First-principles data

[SCAN] Cd2 Hg1 S1 Te2 (P3m1): computed band gap = 0.0 eV
[HSE12] Ge1 Se1 Sn4 Te4 (R3m): computed band gap = 0.5 eV
[HSE06] rocksalt BaSe (Fm-3m): computed band gap = 2.8 eV [measured: band gap 3.42 eV (NaCl type, single crystal, 2 K, indirect, X conduction band to Γ valence band)]
[HISS+SOC] As1 Ga5 Sb4 (I-4m2), same cell size and shape as In5AsSb4: computed band gap = 0.0 eV [measured: unstrained GaAs0.2Sb0.8 (alloy, F-43m): band gap 0.68 eV (polycrystal, 300 K, optical)]
[r2SCAN0] Ge1 O4 Sr2 (Ama2), biaxially strained by -3% in the (010) plane: computed band gap = 6.0 eV
[HSE12s] PbFCl-type BaFCl: computed band gap = 7.0 eV
[LDA] Zr2Ta2SiGe (Imma), +2% biaxial strain in the (001) plane, other dimensions held: computed band gap = 0.0 eV
[HSE06] Sc2 Te4 Ti1 (Cmmm): computed band gap = 0.0 eV
[TASK] alpha-AgGaO2 (R-3m): computed band gap = 1.7 eV [measured: optical gap 2.4 eV (powder, optical onset)]
[HSEsol] In4 N1 P3 (R3m), biaxially strained by +3% in the (0001) plane: computed band gap = 0.0 eV
[r2SCAN] Ba3 La4 O9 (R3): computed band gap = 3.3 eV
[r2SCAN] Be1 Cd2 S3 Se1 Zn1 (Pm): computed band gap = 1.8 eV
[SCAN] As1 Be1 Li1 (P63/mmc): computed band gap = 1.7 eV
[WC] kotulskite (PdTe), (0001) biaxial strain, ε∥ = +1%, ε⊥ = 0: computed band gap = 0.0 eV [measured: unstrained PdTe (P63/mmc): band gap 0 eV (a metal, no gap)]
[HSE06] C1 N1 Nb2 (I41/amd): computed band gap = 0.0 eV
[r2SCAN] B1 Co2 (I4/mcm), pressurized to 8 GPa: computed band gap = 0.0 eV [measured: B1 Co2 (I4/mcm) at ambient pressure: band gap 0 eV (a metal, no gap)]
[PBEsol+DMFT] Cu4 Mg2 Pt1 Ru1 (I4/mmm): computed band gap = 0.0 eV
[evGW@r2SCAN] Ge1 O4 Si1 (I41md): computed band gap = 6.7 eV
[r2SCAN] Ti2VMoN2 (Imm2), -1% uniaxial strain along [001]: computed band gap = 0.0 eV
[HISS] Ag2 In2 Mg1 Sr1 (P-3m1): computed band gap = 0.0 eV
[HSE06] C1 Hf1 Zr1 (Pmn21), same cell size and shape as HfTiC: computed band gap = 0.0 eV
[optB88-vdW] Ca1 Co1 Ir1 Si2 (I-4m2): computed band gap = 0.0 eV
[r2SCAN] As2 In5 Sb3 (Imm2), biaxially strained by -3% in the (001) plane: computed band gap = 0.0 eV [measured: unstrained InAs0.4Sb0.6 (alloy, F-43m): optical gap 0.1 eV (298 K, approximate composition of gap minimum; may be raised by Moss-Burstein shift, optical absorption)]
[HSE06] Rh3 Ti1 Zr2 (P4/mmm): computed band gap = 0.0 eV
[HSE06] La2Ir2Ni (Immm), +4.5% biaxial strain in the (001) plane: computed band gap = 0.0 eV
[HSE06] Fe3Rh (Pm-3m) (remark: not the ground state): computed band gap = 0.0 eV
[mBJ] Li1 Lu2 O6 Ta1 (P21/c): computed band gap = 5.4 eV
[HSE06] ZnAl2Te4 (Fd-3m): computed band gap = 1.2 eV
[sX-LDA] S3 Sb1 Zn1 (C2/m): computed band gap = 0.5 eV
[GW (G0W0 from PBE)] GaAl2Sb3 (P3m1), at 2 GPa: computed band gap = 1.1 eV
[HSE06] As1 La1 Zn1 (P3m1), same cell size and shape as LaAuAs: computed band gap = 0.0 eV
[r2SCAN] Al1 Ba2 Nb1 O6 (Fm-3m): computed band gap = 3.5 eV